Calculated properties

With r2SCAN, we obtain for the Si_Ge defect in a sheet of GeTaTe₄ (sublattice concentration 1/6) (remark: doubtful: the cells may differ in a second way, such as a distortion that only some of them made, so their differences needn't come from the stated change) a mean density of states in a window of roughly ±0.4 eV centred on E_F of 0.316 states/eV per atom.
With PBEsol, we obtain for the neutral V_Fe defect in cesium iron sulfide CsFe₂S₃ (C2/m) (supercell size: 24 atoms) a M_tot per cell of 2 μ_B and a highest spin moment of any atom of 1.951 μ_B.
Calculations on the (11-20) surface of NiPt (P3m1) (5.3 Å film) with r2SCAN yield a surface energy γ of 2.1 J/m2.
With revTPSS, we obtain for the titanium iridium boride Ti₂Ir₆B (Fm3̄m) a mean density of states in a window of roughly ±0.4 eV centred on E_F of 0.387 states/eV per atom.
With PET-MAD-S 1.6+D3(BJ) (machine-learned potential), we obtain for Ga3AlN3P (R3m) a heat of formation of -0.6 eV atom⁻¹.
Calculations on Rh2CoAl3 (P4/mmm) with MACE-MPA-0 (machine-learned potential) yield an average volume per atom of 13 Å³ per atom.
With SOGGA11, we obtain for the neutral Fe_La defect in lanthanum iron tin oxide La₂FeSnO₆ (R3̄) (supercell size: 40 atoms) (remark: not the ground state) a calculated largest spacing between adjacent energy levels near the Fermi level of 0.549 eV and a calculated energy gap between occupied and unoccupied states of 0.093 eV.
With r2SCAN, we obtain for intermetallic Sc₄Rh₂PtGa (R3̄m) an a-axis lattice constant of 4.607 Å and a unit-cell edge length c of 22.72 Å.
Calculations on the Ga_Al defect in intermetallic Pu₃Al (P4mm) (sublattice concentration 1/8) with PBEsol yield an a-axis lattice constant of 4.561 Å, a unit-cell edge length c of 3.757 Å, a mean dopant–neighbour distance over the 12 closest atoms of 3.073 Å and a per-atom volume change ΔV/V_0 of -0.025 %.
Calculations on intermetallic AuSn (001) (Pnma) (film 8.3 angstroms in thickness) with r2SCAN yield a WF of 4.5 eV.
With PET-OMat-S (machine-learned potential), we obtain for the N_S defect (site 1 of 3) in NbS₃Se₅W₃ (P3m1) (sublattice concentration 1/9) (remark: doubtful: it includes the strain energy of another functional's geometry) a substitution energy E_sub of 1.8 eV.
Calculations on the neutral V_O defect in magnesium iron oxide Mg₂FeO₄ (I4₁/amd) (supercell size: 28 atoms) with PBEsol yield a mean density of states in a window of roughly ±0.4 eV centred on E_F of 0.329 states/eV per atom, a spin polarisation in the vicinity of the Fermi level of 97.91 %, a M_tot per cell of 18 μ_B and a highest spin moment of any atom of 3.446 μ_B.
With HSE06, we obtain for the Co_Pt defect (14-fold site) in intermetallic CaSc₂Pt₃ (P4/mmm) (sublattice concentration 1/12) a mean density of states in a window of roughly ±0.4 eV centred on E_F of 0.452 states/eV per atom.
Calculations on Br₂Ca₂FH (P4̄m2) with MVS yield a calculated band gap E_g of 5.1 eV.
Calculations on Ni substituting for Rh in Fe5RhPt2 (I4/mmm) (1 in 4) with MACE-MPA-0 (machine-learned potential) yield a substitution energy E_sub of 0.0 eV.
Calculations on intermetallic MgLaPdAg (112̄0) (R3m) (film 7.0 angstroms in thickness) with r2SCAN+rVV10 (remark: doubtful: it includes the strain energy of another functional's geometry) yield a surface energy γ of 1.1 J/m2.
Calculations on Zn2Mo3O8 (P63mc) with PBEsol (remark: doubtful: this method may have relaxed the cell to another structure than the given one) yield an a-axis lattice constant of 5.736 Å and a unit-cell edge length c of 10.41 Å. As measured, it has a = 5.784 Å (hexagonal layered Mo3O8 type, powder XRD).
Calculations on a neutral Cd-on-Te antisite (next to 4 Cd) in CdZnTe2 (P-4m2) (32-atom cell) with r2SCAN (remark: doubtful) yield a highest spin moment of any atom of 0.218 μ_B.
With r2SCAN, we obtain for I substituting for Te in Mg2Cd2S3Te (R3m) (1 in 4) an a-axis lattice constant of 4.227 Å, a unit-cell edge length c of 41.77 Å, a mean dopant–neighbour distance over the 4 closest atoms of 2.925 Å and a per-atom volume change ΔV/V_0 of 1.410 %.
With PET-MAD-S 1.6 (machine-learned potential), we obtain for YLuCl6 (Fm-3m) an incompressibility of 38 GPa.
Calculations on the neutral Nb_Cr defect in a sheet of niobium chromium selenide NbCr₂Se₆ (supercell size: 27 atoms) with HSE06 (remark: doubtful: this k-mesh is coarse for a metal) yield a WF of 5.5 eV.
Calculations on intermetallic AuNi₃Sn₃ (010) (Cm) (film 6.0 angstroms in thickness) with r2SCAN+rVV10 yield a WF of 4.6 eV.
Calculations on intermetallic Fe₂Al (110) (I4₁/amd) (film 3.8 angstroms in thickness) with PBEsol yield a WF of 4.2 eV.
Calculations on Nb substituting for Ge in ilmenite-type ZnGeO3 (R-3) (25% Nb) with WC (remark: doubtful) yield a M_tot per cell of 0.360 μ_B and a highest spin moment of any atom of 0.205 μ_B.